crystal & space group & system & functional & theoretical smallest direct gap [eV] & lab value \\
\hline
ordered AuGa$_{0.5}$Al$_{0.5}$O$_2$ & No. 187 & - & HSE & 2.640 & - \\
Sn$_3$SSe$_5$ & No. 156 & - & r²SCAN+D3(BJ) & 1.238 & Sn3SSe5 (alloy, P-3m1): optical gap 1.41 eV (300 K, piezoreflectance) \\
ordered Cd$_{0.5}$Mg$_{0.5}$S$_{0.5}$Se$_{0.5}$ & No. 25 & - & HSE & 2.635 & - \\
ordered HgBr$_{1.5}$I$_{0.5}$ & No. 8 & pressure: 0.5 GPa & DD-r²SCANH & 3.745 & - \\
ordered Mg$_{0.5}$Zn$_{0.5}$S & No. 156 & under biaxial strain of +2.4% in the (0001) plane & HSE & 3.423 & - \\
LaSeF & No. 166 & - & HSE & 3.418 & LaSeF (P4/nmm): band gap 2.3 eV (powder, diffuse reflectance) \\
α-B & R-3m & -1.2% biaxial strain in the (0001) plane & HISS & 2.415 & B (amorphous): smallest direct gap 2.08 eV (298 K, onset of direct absorption, tentative assignment, 0.37 um film, optical absorption) \\
SrZrSi$_2$O$_7$ & No. 5 & under biaxial strain of -1% in the (001) plane & rev-vdW-DF2 & 4.900 & - \\